Simulation summary

- ordered In0.625Ga0.375P0.5As0.5 (space group Cm, no. 8), +1% (010) biaxial strain: DFT (r2SCAN) volume 25.2 Å³ per atom
- silver indium selenide AgInSe2 (space group Amm2, no. 38): DFT (PBEsol) volume 27.5 Å³ per atom; vs lab value: AgInSe2 (I-42d): volume = 27.27 Å³/atom (diffraction)
- double perovskite LiLa2RuO6: PET-OMat-S+D3(BJ) (machine-learned potential) volume 12.2 Å³ per atom; vs lab value: volume = 12.20 Å³/atom (diffraction)
- CrC (space group Fm-3m): MACE-MPA-0 (machine-learned potential) volume 8.1 Å³ per atom
- Cs2RbMg12As9 (space group Cmmm): PET-MAD-S 1.6 (machine-learned potential) volume 26.6 Å³ per atom
- potassium cadmium germanide K2CdGe (space group Cmcm, no. 63): MACE-MPA-0 (machine-learned potential) volume 34.1 Å³ per atom
- beryllium cadmium zinc sulfide Be3CdZn3S7 (space group R3m, no. 160): DFT (r2SCAN) volume 18.1 Å³ per atom
- lutetium copper oxide LuCuO2 (space group P6_3/mmc, no. 194): MACE-MPA-0 (machine-learned potential) volume 14.7 Å³ per atom